First-principles data

1. ReMo2S4Se2 [Cm]: r2SCAN+D3(BJ) V/N 18.8 Å3/atom
2. Cd<sub>2</sub>NiC<sub>10</sub>N<sub>4</sub>O<sub>8</sub>H<sub>14</sub>Cl<sub>4</sub> [P-1, triclinic]: DFT (r2SCAN) magnetization M 0.05 μB/atom
3. TaRu2In [Fm-3m], +4.5% shear strain between [110] and [001]: MACE-MPA-0 (machine-learned potential) E<sub>strained</sub> − E<sub>unstrained</sub> 14.15 meV per atom, shearing stress 6.217 GPa
4. ZnIrF6 [R-3]: SevenNet-l3i5 (machine-learned potential) (remark: without LO-TO splitting) maximum zone-center phonon frequency (no LO-TO splitting) 600 cm^-1
5. Pd5SnTe2 [I4/mmm], -1% biaxial strain in the (001) plane: rev-vdW-DF2 V/N 19.6 Å3/atom
6. MgMn<sub>2</sub>GeO<sub>6</sub> [R3, rhombohedral]: hybrid DFT (HSE06) maximum site-projected spin moment 4.521 μ_B
7. Ag<sub>12</sub>CuAu [Cmmm, orthorhombic], +0.5% [100] uniaxial strain: EAM (force field) V/N 16.7 Å3/atom
8. Pb2SnS3 [Pmmn], -0.5% biaxial strain in the (001) plane: PET-OMAD-S (machine-learned potential) V/N 24.9 Å3/atom
9. PdAu<sub>4</sub> [Immm, orthorhombic]: rVV10 density of states within about 0.2 eV of the Fermi energy 0.348 states/eV per atom
10. Al<sub>4</sub>NP<sub>2</sub>Sb [P3m1, trigonal], using the Ga<sub>4</sub>NP<sub>2</sub>Sb cell parameters: r2SCAN+rVV10 density of states within about 0.2 eV of the Fermi energy 0.083 states/eV per atom
11. RbUO<sub>3</sub>Cl [P2<sub>1</sub>/m, monoclinic], +3% [100] uniaxial strain: SOGGA11-X calculated band-gap energy 6.24 eV
12. MnFeCo<sub>3</sub>Ni<sub>3</sub> [Cccm, orthorhombic], biaxially strained by -2% in the (001) plane: DFT (PBEsol) calculated band-gap energy 0.00 eV
13. TaNb<sub>4</sub> [I4/m, tetragonal]: vdW-DF3-opt2 density of states within about 0.2 eV of the Fermi energy 1.489 states/eV per atom
14. cubic perovskite lanthanum gallium oxide: hybrid DFT (HSE06) calculated minimum vertical band gap 5.010 eV, median photon energy hν for optical transitions 9.685 eV [lab value: LaGaO3 (Pnma): band gap 4.4 eV]
15. MnFe<sub>8</sub>Ni<sub>3</sub> [Pmmm, orthorhombic], under 7.5 GPa pressure: DFT (r2SCAN) lattice parameter along the a axis 3.975 Å, b-axis lattice constant 3.999 Å, unit-cell parameter c 8.509 Å, density 8.322 g/cm³, average distance from each atom to its closest neighbor 2.434 Å, distance from nickel to the closest atom in its first coordination shell 2.434 Å
16. Lu2ScO2 [I4/mmm], on the lattice of Lu2BiO2: SOGGA density of states within about 0.2 eV of the Fermi energy 1.159 states/eV per atom
17. Ga<sub>2</sub>InB<sub>2</sub>As<sub>5</sub> [Imm2, orthorhombic]: DFT (r2SCAN) (remark: doubtful: the gap is so narrow that the bands may be inverted) conduction-band effective mass 0.35 m0
18. LaRhSi<sub>2</sub> [Cmcm, orthorhombic]: DFT (r2SCAN) largest Si–ligand distance in the first coordination shell 2.500 Å
19. TaWNi<sub>12</sub>Ga<sub>2</sub> [I4/mmm, tetragonal]: DFT (r2SCAN) lattice parameter along the a axis 5.071 Å, unit-cell parameter c 14.24 Å, density 10.96 g/cm³, average distance from each atom to its closest neighbor 2.516 Å
20. La<sub>3</sub>TiO<sub>4</sub>Cl<sub>5</sub> [Pnma, orthorhombic], biaxially strained by -3% in the (100) plane, cell otherwise fixed: r2SCAN+D3(BJ) calculated minimum vertical band gap 4.070 eV
21. magnesium hafnate (MgHfO<sub>3</sub>) [R-3, rhombohedral]: MACE-MPA-0 (machine-learned potential) V/N 11.8 Å3/atom
22. Na<sub>3</sub>Zn [Fm-3m, cubic]: DFT (r2SCAN) (remark: without LO-TO splitting) maximum zone-center phonon frequency (no LO-TO splitting) 154 cm^-1
23. Ti<sub>2</sub>WMoC<sub>4</sub> [C2/m, monoclinic]: PET-OMat-S (machine-learned potential) arithmetic mean of the Voigt and Reuss shear moduli 186.6 GPa, isotropic Young's modulus in the Voigt–Reuss–Hill (VRH) scheme 462.0 GPa, Poisson's ratio ν<sub>H</sub> in the Hill approximation 0.238, isotropic aggregate V<sub>P</sub> 7.970 km s⁻¹, aggregate shear-wave velocity V<sub>S</sub> 4.673 km s⁻¹, Θ<sub>D</sub> (elastic) 709.2 K
24. PbGe<sub>3</sub> [P-4m2, tetragonal], using the SnGe<sub>3</sub> cell parameters: HSEsol density of states within about 0.2 eV of the Fermi energy 0.027 states/eV per atom